DFT results

- Al3VTi4 (space group I4/mmm): PBEsol bulk elastic modulus 129 GPa
- ZrSrSb (space group I4/mmm), +2.4% equibiaxial strain in (001): MACE-MPA-0 (machine-learned potential) V/N 30.1 Å^3/atom
- Pt2MnTi (space group P4/mmm): RPA@PBEsol (remark: doubtful: it includes the strain energy of another functional's geometry) formation energy from the elements -0.79 eV per atom
- SnVS3Se (space group Pm), cell parameters taken from TaSnS3Se: EV93 net magnetic moment μ 0.16 μB per atom
- VSeS (space group R-3m), cell parameters taken from TaSeS: PBEsol+DMFT largest long-lived d-shell local moment in the paramagnetic state 0.739 μ_B, instantaneous d-shell moment (maximum over sites) 1.922 μ_B, mass enhancement factor 1.660
- Ge6SSe3Te2 (space group P3m1): HSE06 formation energy from the elements -0.11 eV per atom
- Nb5CuAl4 (space group P4/mmm): optPBE-vdW density of states within about 0.2 eV of the Fermi energy 0.618 states/eV per atom
- CuAlS2 (space group R-3m), cell parameters taken from ScCuS2: r2SCAN calculated energy gap 1.91 eV; vs observed: unstrained CuAlS2 (I-42d): band gap = 3.49 eV (300 K, optical)